First-principles data

ordered Si$_{0.5}$Ge$_{0.5}$ (space group P2$_{1}$/m, #11), under biaxial strain of +2% in the (001) plane, other dimensions fixed by HSE06 => computed minimum vertical band gap 1.245 eV
alpha-germanium telluride by optB88-vdW => K$_{0}$ 34 GPa [measured: bulk modulus = 38.7 GPa (rhombohedral, ceramic, 300 K, derived from ultrasonic sound velocities)]
AlB$_{5}$N$_{6}$ (space group P$\bar{6}$2m, #189), under uniaxial strain of -1.5% in the [1$\bar{1}$00] direction by r²SCAN => harmonic mean of the directional hole effective masses 1.091 mₑ
MnFePtNi$_{5}$ (space group Imma, #74) by PW91 (remark: doubtful: it includes the strain energy of another functional's geometry) => ΔE vs. Amm2 order -1.013 meV per atom
TaNb2C3 (space group Immm), +1% biaxial strain in the (001) plane by PBE => computed band gap 0.00 eV
TaIrCo$_{2}$ (space group P4/mmm, #123), 15 GPa by PBEsol => volume per atom 12.1 Å3/atom
SiPBr (space group Ima2, #46), under uniaxial strain of +3% in the [001] direction by HSE06@PBE => computed band gap 1.63 eV
dimolybdenum nitride (space group R$\bar{3}$m, #166), (0001) biaxial strain, ε = -0.75% by PBE => volume per atom 12.0 Å3/atom [measured: unstrained Mo2N (I41/amd): volume = 11.76 Å³/atom (diffraction)]
ZrTi$_{3}$NbN$_{5}$ (space group I4mm, #107) by r²SCAN => volume per atom 10.4 Å3/atom
GaAl3O6 (space group R3) by PBE => a 4.871 Å, c-axis length 13.24 Å, density ρ 4.515 g cm⁻³, mean NN distance 1.887 Å
RuIrO4 (space group Cmmm), -2.4% biaxial strain in the (010) plane by r²SCAN => volume per atom 10.2 Å3/atom
sodium zinc antimonide (space group P4/nmm, #129) by PBEsol => volume per atom 23.8 Å3/atom [measured: volume = 24.61 Å³/atom (diffraction)]
Mg3Al4 (space group C2/m), -1% biaxial strain in the (001) plane by LDA => DOS at E$_{F}$ 0.393 states/eV per atom, ΔE vs. the undeformed cell 1.296 meV per atom, mean in-plane stress (negative in compression) -1.297 GPa
GaAl$_{2}$B$_{2}$As$_{5}$ (space group Imm2, #44), uniaxial ε_[100] = -3%, ε$_{⊥}$ = 0 by r²SCAN => electron band mass 0.36 mₑ
trigonal Te (space group P3121) by PBEsol (remark: doubtful: the gap is so narrow that the bands may be crossed or inverted) => computed band gap 0.14 eV [measured: band gap = 0.33 eV]
Bi$_{2}$Te$_{2}$Se, nanosheet, in-plane ε$_{xx}$ = ε$_{yy}$ = +3% by PET-OMat-S (machine-learned potential) => ΔE vs. the undeformed cell 10.75 meV per atom, average in-plane stress (tensile positive) 1.658 N/m